First-principles data

* CoTi2Se4 in #12, temperature: 600: self-consistent phonons (a learned potential corrected by r2SCAN, on DFT's structure as the potential relaxed it when warm) lowest static phonon frequency in the supercell at 600 K (SCPH, r2SCAN-corrected potential) 37 1/cm, static frequency of the softest cell-doubling mode at 600 K (SCPH, r2SCAN-corrected potential) 45 1/cm, static frequency of the lowest Γ-point optical phonon at 600 K from SCPH with an r2SCAN-corrected potential 92 1/cm, SCPH anharmonicity parameter σ at T = 600 K with quantum nuclear motion, using an interatomic potential corrected to the r2SCAN level 0.35, SCPH atomic volume at 600 K using an r2SCAN-corrected potential 19.64 Å3/atom, vibrational free energy at 600 K from SCPH with an r2SCAN-corrected potential -157.5 meV/atom
* TaNb2VTe8 in #164: r²SCAN solar absorptivity of a planar surface 59 %, visible light transmittance of a film 10 nm thick 49 %, LSPR quality factor −ε′/ε″ (λ = 633 nm) 0.00, R at 633 nm 39 %, average interband ε_2 from 800 to 2500 nm 14.8, mean absorption cross section per unit volume of a small sphere in water at wavelengths from 700 to 1350 nm 6.5 μm² per μm³
* La3RuIn in #63: r²SCAN mass per unit volume 6.60 g/cm3, energy relative to the most stable decomposition products 82 meV/atom, cohesive energy E_c 4.52 eV per atom, density of states at the Fermi energy 0.74 per eV per atom
* La9Co2In3 in P-3m1: r²SCAN magnetic moment 0.00 μB/atom
* ZrPdSi in #62: r²SCAN magnetic moment 0.00 μB/atom
* rock-salt potassium hydride: r²SCAN volume 22.6 Å3/atom [experiment: volume = 23.15 Å³/atom (diffraction)]
* cupromolybdite (Cu3Mo2O9): r2SCAN+U ΔE_f -1.44 eV per atom
* gamma-iron disilicide: r²SCAN largest atomic magnetic moment 0.94 μB, magnetisation μ_0M 0.00 T, absolute DOS spin polarization at E_F 0.00 %, energy of the lowest non-ferromagnetic order relative to the ferromagnetic state -15 meV per magnetic atom
* Sr3(BO3)2 (strontium orthoborate) in #167, (0001) face: r²SCAN valence band maximum below the vacuum level 4.74 eV
* Ti3AlC2 in P63/mmc: r2SCAN+rVV10, for the best-conducting or the mean polarisation (remark: above a zero of ε1 at 1.08 eV that is too damped to count) lowest plasmon energy for the most conductive or the average polarisation 16.56 eV
* Sb4Se3 in #166: Meep, on r2SCAN+rVV10 193 nm extinction ratio as a wire-grid polarizer 6.5 dB, wire-grid polarizer transmittance at 193 nm 21 %
* CsGeB3O7 in #33: HSE06 calculated energy band gap 6.72 eV [experiment: band gap = 5.76 eV]